{"compound": "tetragonal beryllium magnesium selenide (BeMg4Se5)", "space_group": "I-4", "method": "PBEsol+D3(BJ)", "volume [A^3/atom]": 23}
{"compound": "h-BN", "system": "-3% (0001) biaxial strain", "method": "r2SCAN+rVV10", "volume [A^3/atom]": 8, "experiment": "unstrained BN (P63/mmc): volume = 9.04 Å³/atom (diffraction)"}
{"compound": "tetragonal Li3Ba2Se2Te2", "space_group": "I4/mmm", "method": "r²SCAN", "volume [A^3/atom]": 28}
{"compound": "Heusler Co2VSi", "method": "HSE06", "volume [A^3/atom]": 11}